Simulation summary

## rock-salt GaN (Fm-3m)
PBE results
remark: without LO-TO splitting
highest Γ-point phonon frequency: 183 1/cm
lab value: GaN (F-43m): highest zone-centre phonon 552 cm⁻¹

## 2H-tungsten(IV) selenide
rev-vdW-DF2 results
remark: without LO-TO splitting
highest Γ-point phonon frequency: 300 1/cm
lab value: highest zone-centre phonon 310 cm⁻¹ (resonant Raman scattering)